Calculated properties

monoclinic Sc₃Al₂InN₆ (space group C2/m) / r2SCAN meta-GGA / electron effective mass 0.33 m₀
Cd3ZnS4 (space group Pm), on the lattice of Cd3ZnSe4 / DFT (PBEsol) / electron effective mass 0.10 m₀
β-trisilicon tetranitride, (112̄0) biaxial strain, ε = +1.5% / GFN1-xTB (tight binding) / electron effective mass 1.34 m₀ [expt.: Si3N4 (amorphous): electron mass 0.5 m_e (film, approximate value)]
rhombohedral In₂GaAlO₆ (space group R3), (0001) biaxial strain, ε = +0.8% / DFT (PBE) / electron effective mass 0.20 m₀
orthorhombic ditantalum pentoxide (space group Cmmm) / DFT (PBE) (remark: doubtful) / electron effective mass 0.41 m₀
Ge₂PBr, atomically thin sheet, uniaxially strained by +2.4% along a shortest lattice vector / DFT (PBE) / electron effective mass 0.18 m₀
rhombohedral ordered In₀.₅Ga₁.₅O₃ (space group R3), (0001) biaxial strain, ε = +3% / WC / electron effective mass 0.19 m₀
trigonal ordered Ga₀.₅Al₀.₅Sb (space group P3m1) / WC / electron effective mass 0.04 m₀
rhombohedral LaBi₂FeO₆ (space group R3) / DFT (PBE) (remark: doubtful) / electron effective mass 3.70 m₀
monoclinic GaAl₂N₃ (space group Cm) / GLLB-SC / electron effective mass 0.27 m₀
zinc-blende CdSe (space group F-43m) / DFT (PBE) / electron effective mass 0.06 m₀ [expt.: CdSe (F-43m): electron mass 0.119 m_e (film, doped, 10.5 nm, 4.2 K, cyclotron resonance)]
rhombohedral SrAl₂HfO₆ (space group R32), at a pressure of 16 GPa / rVV10 / electron effective mass 0.78 m₀
trigonal dilithium hexafluorozirconate / DFT (PBE) (remark: doubtful) / electron effective mass 4.62 m₀
tetragonal CaSrTi₂O₆ (space group P4/mmm), at a pressure of 3 GPa / r2SCAN meta-GGA / electron effective mass 0.59 m₀
Mn2P2O7 (space group P21/c), -1.6% biaxial strain in the (001) plane / DFT-LDA (remark: not the ground state) / electron effective mass 2.92 m₀
rhombohedral ScInGa₂O₆ (space group R3), (0001) biaxial strain, ε = +2.4% / DFT (PBEsol) / electron effective mass 0.27 m₀
monoclinic Sc₂GaAl₃N₆ (space group Cm), (100) biaxial strain, ε = +1% / DFT (PBE) / electron effective mass 0.32 m₀
Rb4PF (space group P-6m2) / RPBE / electron effective mass 0.23 m₀
WMoS2Se2 (space group Pm) / GFN1-xTB (tight binding) (remark: doubtful) / electron effective mass 0.96 m₀
monoclinic Ge₄SSe₂Te (space group Pm) / LAK / electron effective mass 0.25 m₀
rhombohedral ordered ZnS₀.₅Se₀.₅ (space group R3m) / DFT (PBEsol) / electron effective mass 0.13 m₀
orthorhombic ordered W₀.₂₅Mo₀.₇₅S₂ (space group Imm2), (010) biaxial strain, ε = -1.2% / GFN1-xTB (tight binding) (remark: doubtful: it relaxed to a cell whose proportions differ from the given one's by over 8%) / electron effective mass 0.89 m₀
GeSi4 (space group R3m), +3% uniaxial strain along [11-20] / DFT (PBE) (remark: doubtful: the gap is so narrow that the bands may be inverted) / electron effective mass 0.30 m₀
monoclinic InGa₄AlN₆ (space group Cm) / DFT (PBEsol) / electron effective mass 0.16 m₀
monoclinic ordered Hf₀.₅Zr₀.₅O₂ (space group P2₁/m), (001) biaxial strain, ε = -1% / DFT (PBEsol) / electron effective mass 0.79 m₀
tetragonal magnesium germanium nitride (space group I4̄2d) / DFT-LDA / electron effective mass 0.25 m₀
monoclinic Sc₂GeSiO₇ (space group Cm), (001) biaxial strain, ε = -0.8% / DFT (PBEsol) / electron effective mass 2.31 m₀
Hf2ZrS6, sheet, -0.75% biaxial strain in its plane / DFT (PBEsol) (remark: doubtful) / electron effective mass 0.41 m₀
MgCd2Zn3O6 (space group C222), +1% biaxial strain in the (010) plane / DFT (PBE) (remark: doubtful: the differences between the cells may be largely numerical noise or rounding) / electron effective mass 0.12 m₀
monoclinic ordered Ge₀.₂₅Si₀.₇₅O₂ (space group C2), -1.5% strain along [010], no Poisson relaxation / GLLB-SC / electron effective mass 0.67 m₀
rhombohedral Li₂TaAsO₆ (space group R3) / r2SCAN meta-GGA / electron effective mass 0.73 m₀
GeSiO4 (space group Imm2), at 7.5 GPa / r2SCAN meta-GGA / electron effective mass 0.58 m₀